* Rh4NaAs3 (P4/mmm): DFT (r2SCAN) bulk elastic modulus 122 GPa
* Al2SbP (I-42d): DD-RSH-CAM with spin-orbit coupling calculated Eg^dir − Eg (DD-RSH-CAM) 0.00 eV
* Mg2HgZn2Se5 (C2), (42-1) surface: r2SCAN+rVV10 surface energy per unit area 0.53 J/m2
* HfGeO4 (I41/amd): DFT (r2SCAN) theoretical density 7.52 g/cm3, energy above the convex hull of competing phases 20 meV/atom, cohesive energy (E_coh) 6.41 eV/atom
* Ba2MnGe2O7 (P-421m): hybrid DFT (HSE06) calculated band gap 3.48 eV
* Zn4CdTe4Se (Imm2), point defect Bi_Se: the study of a defect (r2SCAN+rVV10, against HSE06's band edges, with one trapped carrier's self-interaction removed) formation energy of the defect with the Fermi level at mid-gap, under growth conditions that favour it 0.97 eV, defect formation energy at mid-gap on the lowest-energy site under the most favorable growth conditions 0.97 eV
* WV2TiSb4O20 (P2): r2SCAN+rVV10 E_f -1.88 eV/atom
* In4GeS4 (Pa-3), P on S's site: the study of a defect (r2SCAN, against HSE06's band edges) formation energy of the defect with the Fermi level at mid-gap, under growth conditions that favour it 1.21 eV
* Mg2MnWO6 (P-1), element: O: r2SCAN+U surface oxygen vacancy formation energy 4.70 eV
* RuZnO4 (P21/c): DFT (r2SCAN) mean specific surface energy of the Wulff polyhedron 0.642 J/m2, largest {hkl} Wulff area fraction 54 %, flatness of the equilibrium crystal shape 1.02, elongation of the crystal's equilibrium form 1.7, energy of formation of a 5 nm nanocrystal -1.033 eV/atom
* wurtzite-stannite ZnCu2GeS4: hybrid DFT (HSE06) hole Fermi surface complexity factor (HSE06) 1.4, smallest principal hole effective mass (HSE06) 0.41 m_e, HSE06 hole effective mass along the heaviest direction 1.96 m_e, minimum vertical separation between the two highest valence bands near the VBM (HSE06) 0.16 eV, assured hole Fermi surface complexity factor (HSE06) 1.4, assured valence-band density of states effective mass at the HSE06 level 1.05 m_e
* KSCN (Pbcm), (201) surface: r2SCAN+rVV10 surface energy per unit area 0.32 J/m2
* Sc2Se2S (C2/m), (010) facet: DFT (r2SCAN) valence band maximum below the vacuum level 5.59 eV
* YIrZn2 (Cmcm): DFT (r2SCAN) E_f -0.56 eV/atom
* As2Te3 (P21/c): r2SCAN+rVV10 atomic volume 30.9 Å³ per atom [measured: As2Te3 (C2/m): volume 28.25 Å³/atom (diffraction)]
* FeB-type CuY (Pnma), (001) facet: DFT (r2SCAN) surface energy per unit area 1.25 J/m2
* LaMgAl4 (P6/mmm): DFT (r2SCAN) magnetic moment 0.00 μB per atom
* Rh4Ge (Cmmm): DFT (r2SCAN) bulk elastic modulus 201 GPa
* BaTi2As2O (P4/mmm): DFT (r2SCAN) shear modulus of elasticity 42 GPa, Young modulus 106 GPa
* Ta2Ge (Pnma), point defect Co_i: DFT (r2SCAN) Co–host binding energy for a single guest atom -2.24 eV, change in cell volume induced by one extra cobalt atom 13.4 Å3, change in total magnetic moment of the cell on adding one Co atom 0.34 Bohr magnetons
* VTa2Se6 (C2/m), (20-1) facet: r2SCAN+rVV10 E_vac − EF 5.32 eV
* CaAlTaO5 (C2/c): DFT (r2SCAN) shear modulus of elasticity 47 GPa, Young modulus 126 GPa
* In2CuSe4 (I-4), (211) facet: r2SCAN+rVV10 (remark: perhaps lowered by a distortion) surface energy per unit area 0.49 J/m2
* Sr2GeO4 (I4/mmm): r2SCAN+U shear modulus of elasticity 81 GPa, Young modulus 201 GPa